First-principles data

Formula  Symmetry  System  measured  Method  Remark  Result
W2MoS6  -  sheet  -  DFT (LDA)  -  ionization potential 5.95 eV
WSSe  C2/m  -  -  PET-MAD-S 1.6+D3(BJ) (machine-learned potential)  -  ΔE<sub>f</sub> -0.82 eV per atom
B1 magnesium sulphide  -  -  a = 5.19 Å (NaCl, 298 K)  DFT-PBE  -  unit-cell edge length a 5.223 angstrom
B20 cobalt monosilicide  P2<sub>1</sub>3  (001)-oriented surface, thickness t = 6.6 Å  CoSi (P213): work function = 4.87 eV (polycrystal)  DFT-PBE  -  WF 4.41 eV
BaZrAl<sub>4</sub>Si<sub>2</sub>Ge<sub>2</sub>  P2/m  -  -  vdW-DF-C09  -  calculated electronic band gap 0.00 eV
gallium(III) phosphide  -  (110)-oriented surface, thickness t = 5.8 Å  surface energy = 1.9 J/m² (zinc-blende, (110) face)  revPBE  doubtful: it includes the strain energy of another functional's geometry  surface energy σ 0.69 J/m²
Fe2P-type dinickel phosphide  -  (10-10)-oriented surface, thickness t = 10.1 Å  -  DFT (LDA)  -  DOS near E<sub>F</sub> (about ±0.2 eV) 0.561 states/eV per atom
ordered Zr<sub>0.5</sub>Ti<sub>0.5</sub>O<sub>2</sub>  P2/c  (001)-oriented surface, thickness t = 10.3 Å  -  DFT-PBE  -  ionization potential 6.19 eV
Ti<sub>3</sub>Nb<sub>3</sub>Bi<sub>2</sub>  R32  -  -  SevenNet-0 (machine-learned potential)  without LO-TO splitting  highest phonon wavenumber at q = 0 (without LO–TO splitting) 186 cm⁻¹
SnSiC2  P3m1  -  -  MACE-MPA-0+D3(BJ) (machine-learned potential)  -  ΔE<sub>f</sub> 0.31 eV per atom
Ta3WMo2  Amm2  -  -  DFT-r2SCAN  -  ΔE<sub>f</sub> -0.09 eV per atom
magnesium iodide  -  substitutional Li on the Mg site (LiMg) in a sheet, on 1 of 12 sublattice sites  -  DFT-PBEsol  -  WF 6.35 eV
PtPdGe2  Pmn21  (100) surface, 7.3 Å film  -  DFT-PBE  -  WF 4.45 eV
CoPtGeSi  P2<sub>1</sub>  (100)-oriented surface, thickness t = 14.4 Å  -  DFT-PBE  -  DOS near E<sub>F</sub> (about ±0.2 eV) 0.567 states/eV per atom
W2MoSi6  C222  (001) surface, 6.6 Å film  -  DFT-r2SCAN  -  average nearest-neighbor distance ⟨d<sub>NN</sub>⟩ 2.511 angstrom; height difference between the highest and lowest nuclei in the film 4.485 angstrom; shortest interatomic contact 2.442 angstrom
rocksalt sodium iodide  -  -  volume = 33.90 Å³/atom (diffraction)  DFT-PBEsol  -  volume 32.9 Å3/atom
FeB-type titanium monosilicide  -  (001)-oriented surface, thickness t = 9.8 Å  -  DFT (LDA)  -  average nearest-neighbor distance ⟨d<sub>NN</sub>⟩ 2.429 angstrom; height difference between the highest and lowest nuclei in the film 9.039 angstrom; shortest interatomic contact 2.350 angstrom
TaRu3  Pm-3m  neutral O interstitial, 32-atom cell  -  DFT-PBEsol  -  largest atomic shift in the host crystal 0.178 angstrom
InScO<sub>3</sub>  R3c  (11-20)-oriented surface, thickness t = 10.9 Å  -  DFT (LDA)  doubtful: it includes the strain energy of another functional's geometry  surface energy σ 1.65 J/m²
HfWTe<sub>8</sub>  P422  (110)-oriented surface, thickness t = 9.3 Å  -  DFT-PBE  -  DOS near E<sub>F</sub> (about ±0.2 eV) 0.461 states/eV per atom
wurtzite ZnS  P63mc  (10-10) surface, 13.1 Å film  ZnS (phase not stated): ionisation energy = 7.5 eV (photothreshold)  PBE+D3  -  ionization potential 5.93 eV
TaVNbWO8  Imm2  -  -  PET-MAD-S 1.6 (machine-learned potential)  -  volume 11.0 Å3/atom
BeZn3S3Se  P3m1  (11-20) surface, 5.6 Å film  -  HSE03  -  calculated E<sub>g</sub> (direct) 3.487 eV
RbAuO<sub>2</sub>  Cmcm  (100)-oriented surface, thickness t = 4.7 Å  -  HSE06@PBE  -  calculated E<sub>g</sub> (direct) 3.646 eV
C54 TiGe2  Fddd  (100) surface, 3.8 Å film  -  DFT (LDA)  -  WF 4.38 eV
TaAsP  C2/m  (100)-oriented surface, thickness t = 16.1 Å  -  MACE-MPA-0+D3(BJ) (machine-learned potential)  -  surface energy σ 2.00 J/m²
NiAs-type nickel(II) selenide  -  substitutional In on the Ni site (InNi), on 1 of 16 sublattice sites  -  DFT (LDA)  -  DOS near E<sub>F</sub> (about ±0.4 eV) 0.637 states/eV per atom
rock-salt TaC  Fm-3m  (001) surface, 4.5 Å film  -  WC  -  DOS near E<sub>F</sub> (about ±0.2 eV) 0.371 states/eV per atom
indium(III) nitride  -  (11-20) film, ~7 Å thick, outermost In replaced by Al  -  DFT-PBEsol  -  calculated electronic band gap 1.16 eV
SnWO5  Cm  -  -  HSE06@PBE  -  calculated electronic band gap 4.03 eV
ordered CdS<sub>0.75</sub>Te<sub>0.25</sub>  R-3m  (11-20)-oriented surface, thickness t = 7.8 Å  -  AM05  -  calculated E<sub>g</sub> (direct) 0.372 eV
ordered Hf<sub>0.5</sub>Ti<sub>0.5</sub>Si  R-3m  substitutional Nb on the Ti site (NbTi), on 1 of 8 sublattice sites  -  DFT-r2SCAN  doubtful: it includes the strain energy of another functional's geometry  energy of substitution 0.31 eV